Computed values

With DFT-PBE, we obtain for hexagonal Ga2PCl (No. 187) (remark: doubtful: it includes the strain energy of another functional's geometry) a formation energy per atom of -0.33 eV atom⁻¹.
Calculations on B1 lithium fluoride (under an applied pressure of 20 GPa) with DFT-r2SCAN yield an average volume per atom of 6.6 Å3/atom. When LiF (Fm-3m) at ambient pressure is measured, the volume is 8.17 Å³/atom (diffraction).